r²SCAN predicts that LiMgPdSn-type GaCoFeMn (remark: the magnetic order is undecided) has a magnetic moment of 0.00 μB per atom. Experimentally, GaCoFeMn (F-43m) has a saturation moment per atom of 0.8025 μB (5 K, SQUID magnetometry).
r²SCAN gives Sc2SbP (P63/mmc) a magnetic moment of 0.00 μB per atom.